- Pb$_{2}$ZrTiO$_{6}$ [P4/mmm, tetragonal]: GW (G0W0@PBE) calculated E$_{gap}$ 2.54 eV
- WMoSe$_{4}$ [Cc, monoclinic]: GW (G0W0@PBE) calculated E$_{gap}$ 1.28 eV; vs measured: Mo0.5W0.5Se2 (monolayer, P63/mmc): optical gap = 1.57 eV (monolayer, 300 K, photoluminescence)
- K$_{2}$GeF$_{6}$ [P$\bar{3}$m1, trigonal], [0001] axis strained uniaxially by +1.5%: GGA-PBEsol calculated E$_{gap}$ 6.01 eV
- ZrPtS$_{4}$ [P2/m, monoclinic]: GW (G0W0@PBE) calculated E$_{gap}$ 1.23 eV
- CdHgZn$_{3}$S$_{5}$ [R3m, rhombohedral]: GGA-PBEsol calculated E$_{gap}$ 0.76 eV
- InSe, sheet, -0.75% biaxial strain in its plane: HSE06@PBE calculated E$_{gap}$ 2.56 eV
- RbSrClI$_{2}$ [P4/mmm, tetragonal], under 4 GPa: GGA-PBE calculated E$_{gap}$ 3.76 eV
- rutile (TiO$_{2}$): GGA-PBE calculated E$_{gap}$ 1.93 eV; vs measured: band gap = 3.0 eV (rutile, bulk)
- AlGa$_{2}$P$_{3}$O$_{12}$ [C2, monoclinic]: GGA-PBE calculated E$_{gap}$ 4.65 eV
- Se [P3$_{1}$21, trigonal]: r2SCAN+D3(BJ) (remark: doubtful: it relaxed to a cell whose proportions differ from the given one's by over 8%) calculated E$_{gap}$ 1.11 eV; vs measured: band gap = 1.8 eV (298 K)
- RbBF$_{4}$ [Cmcm, orthorhombic]: HSE calculated E$_{gap}$ 9.78 eV
- GeSi$_{3}$O$_{8}$ [C2, monoclinic], biaxial ε$_{∥}$ = -1.5%, (001) plane: HSE06@PBE calculated E$_{gap}$ 6.62 eV
- IrPt$_{4}$Al$_{7}$ [P2/m, monoclinic], under 4 GPa: GGA-PBEsol calculated E$_{gap}$ 0.00 eV
- Ga3Al3N5P [P3m1]: HSE03 calculated E$_{gap}$ 0.00 eV
- wurtzite CdO [P6$_{3}$mc, hexagonal]: PBE0 calculated E$_{gap}$ 1.79 eV; vs measured: CdO (Fm-3m): optical gap = 2.5 eV
- Au$_{2}$BiScO$_{4}$ [P$\bar{3}$m1, trigonal]: mBJ calculated E$_{gap}$ 2.00 eV
- TiNbSi4 [Pmma], -4.5% biaxial strain in the (001) plane, other dimensions held: DFT-LDA calculated E$_{gap}$ 0.00 eV
- InS [P6$_{3}$/mmc, hexagonal], in the InSe lattice: HSE calculated E$_{gap}$ 1.07 eV; vs measured: unstrained InS (Pnnm): band gap = 1.9 eV (single crystal, 300 K, optical measurements)
- LiHTa$_{2}$O$_{6}$ [R3, rhombohedral]: HSE calculated E$_{gap}$ 5.02 eV
- HfSnSSe3 [P3m1], at 4.5 GPa: B3LYP calculated E$_{gap}$ 1.02 eV
- ZrO2 [P42/nmc]: r²SCAN calculated E$_{gap}$ 4.60 eV; vs measured: band gap = 5.8 eV (tetragonal)
- VHfTaC$_{3}$ [P$\bar{3}$m1, trigonal], ordering with P$\bar{3}$m1 symmetry, 33% of pairs unlike: GGA-PBEsol calculated E$_{gap}$ 0.00 eV
- α-KHF$_{2}$ [I4/mcm, tetragonal], [100] axis strained uniaxially by +1.5%: HSE06@PBE calculated E$_{gap}$ 9.09 eV
- WSiGe [P3212], -1.5% uniaxial strain along [0001]: r2SCAN+D3(BJ)-ATM calculated E$_{gap}$ 0.00 eV